Computed values

Mn9Co2ZnO16 (C2) by PBE+U → lattice constant a 8.265 Å, lattice constant b 8.190 Å, lattice constant c 9.441 Å, β of the conventional cell 90.10 °
hexagonal scandium gallium aluminum oxide (Sc₂GaAlO₆) (#187), -3.6% equibiaxial strain in (0001) by GW (G0W0 from PBE) → calculated smallest direct gap 5.472 eV
monoclinic tungsten molybdenum oxide (WMoO₆) (#4) by WC → volume 13.4 Å³ per atom
orthorhombic hafnium tungsten oxide (HfWO₄) (#65) by DFT-PBE → volume 12.2 Å³ per atom
tetragonal PbTiO3 (P4mm), +3% biaxial strain in the (110) plane, other dimensions held by DFT-PBEsol → mean distance to the nearest neighbour 2.001 Å, shortest distance from Pb to its first shell of neighbours 2.494 Å, longest distance from Pb to its first shell of neighbours 2.895 Å
monoclinic magnesium cadmium zinc telluride (MgCdZn₂Te₄) (#8), +2.25% equibiaxial strain in (001) by PBE0@PBE → calculated smallest direct gap 2.404 eV
orthorhombic titanium niobium nitride (Ti₂NbN₃) (#71), uniaxially strained by +0.75% along [100] by DFT-PBE → volume 10.0 Å³ per atom
trigonal C₂SiTi (#156), ε_biax = +2% in the (0001) plane, all other strains zero by DFT (LDA) → energy relative to the unstrained cell 12.88 meV/atom, mean in-plane stress, positive in tension 8.735 GPa
trigonal Ga₃InS₂Se₂ (#156), +2% equibiaxial strain in (0001) by DFT (LDA) → hole mass (harmonic mean over directions) 0.163 m_e, energy relative to the unstrained cell 6.621 meV/atom, mean in-plane stress, positive in tension 2.212 GPa
cubic strontium titanium trioxide (#221), under 20 GPa pressure by DFT-PBEsol (remark: without LO-TO splitting) → highest zone-center phonon frequency 650 cm⁻¹ [experiment: SrTiO3 (cubic perovskite, Pm-3m) at ambient pressure: highest zone-centre phonon 546.1 cm⁻¹ (single crystal, 300 K, FTIR reflectivity)]
MgZn3S4 (Pm), +1.2% uniaxial strain along [010] by RPBE → energy relative to the unstrained cell 0.645 meV/atom, uniaxial stress, positive in tension 0.716 GPa
monoclinic CGe₃Si₃ (#8), uniaxially strained by -2% along [001] by DFT-PBEsol → density of states within about 0.4 eV of the Fermi level 0.076 states/eV per atom
layered hexagonal aluminium nitride by GW (G0W0 from LDA) → calculated band gap 4.82 eV [experiment: AlN (wurtzite, P63mc): band gap 6.2 eV (298 K)]
orthorhombic O₈SiSn₃ (#65), ε_biax = +3% in the (100) plane, all other strains zero by PBE0@PBE → calculated band gap 2.89 eV
monoclinic scandium orthoaluminate (ScAlO₃) (#8) by DFT-PBE → volume 11.1 Å³ per atom [experiment: ScAlO3 (Pnma): volume 9.30 Å³/atom (293 K, diffraction)]
rhombohedral C₂MgMnO₆ (#148) by PBE+U → net magnetic moment 0.50 μB per atom
antiperovskite AlCSc₃ by DFT-r2SCAN → bulk modulus 105 GPa
HfZrSi2O8 (Amm2), at 6 GPa by GLLB-SC → calculated band gap 5.36 eV
trigonal lutetium yttrium oxide (LuYO₃) (#156) by DFT (LDA) → lowest optical phonon at the zone centre (negative if imaginary) 127.7 cm⁻¹, mean electronic relative permittivity 4.455, long-wavelength refractive index (mean over directions) 2.111, birefringence (extraordinary less ordinary index) -0.033
Sb2S3, sheet, +2% uniaxial strain in its plane, at right angles to a shortest lattice vector by DFT (LDA) → calculated smallest direct gap 1.304 eV
W5Ge4Si6 (Cm), -1% biaxial strain in the (001) plane by MACE-MPA-0 (machine-learned potential) → energy relative to the unstrained cell 4.667 meV/atom, mean in-plane stress, positive in tension -5.364 GPa
trigonal Ge₂SbV (#156), under 2 GPa pressure by optB88-vdW → density of states within about 0.4 eV of the Fermi level 0.659 states/eV per atom
GeS₈Sn₃, atomically thin sheet, +3% uniaxial strain along the shortest lattice vector, other dimensions fixed by DFT-HSE06 (remark: doubtful: the step to a band edge, which was taken from another method's bands, may not hold here) → calculated band gap 1.99 eV
tetragonal nickel aluminum antimonide (Ni₂AlSb) (#99), +1.5% equibiaxial strain in (100) by MACE-MPA-0 (machine-learned potential) → volume 15.1 Å³ per atom